First-principles data

With LDA, we obtain for CrC (P-6m2) (on the lattice of WC) a density of states within about 0.2 eV of the Fermi level of 0.418 states/eV per atom, a mean Fermi velocity of 2.913 10⁵ m/s and a largest spin moment on one atom of 0.000 μB.
Calculations on PtCoNi2Si4 (Pm) with PBEsol yield a density of states within about 0.2 eV of the Fermi level of 0.276 states/eV per atom.
With r2SCAN+rVV10, we obtain for Cu3GeO4 (Cm) (at 3 GPa) a density of states within about 0.2 eV of the Fermi level of 0.498 states/eV per atom.
With PW91, we obtain for HfSnSe4 (P4/mmm) (at 2 GPa) a density of states within about 0.2 eV of the Fermi level of 0.555 states/eV per atom.
Calculations on metallic silver (Fm-3m) with PBE yield a density of states within about 0.2 eV of the Fermi level of 0.275 states/eV per atom, a mean Fermi velocity of 13.91 10⁵ m/s, a shear modulus (Hill average) of 27.37 GPa, a Young's modulus (Hill average) of 74.73 GPa, an elastic constant C11 of 111.9 GPa and an elastic constant C12 of 82.52 GPa. Experimentally, Ag (Fm-3m) has a shear modulus of 30 GPa (fcc), a Young's modulus of 75.8 GPa (fcc, average), a C11 of 124 GPa (single crystal, 300 K) and a C12 of 93 GPa (single crystal, 300 K).
With r2SCAN, we obtain for WC-type niobium(III) nitride (+1% uniaxial strain along [0001]) a density of states within about 0.2 eV of the Fermi level of 0.077 states/eV per atom, an energy relative to the unstrained cell of 2.510 meV/atom and a uniaxial stress, positive in tension of 7.447 GPa.
With PBE, we obtain for cubic Laves phase ZrMn2 a density of states within about 0.2 eV of the Fermi level of 1.069 states/eV per atom, a spin polarisation near the Fermi level of 40.95 % and a largest spin moment on one atom of 0.877 μB.
Calculations on tantalum disulphide (Pnnm) (on the lattice of RuS2) with PBEsol yield a density of states within about 0.2 eV of the Fermi level of 0.706 states/eV per atom.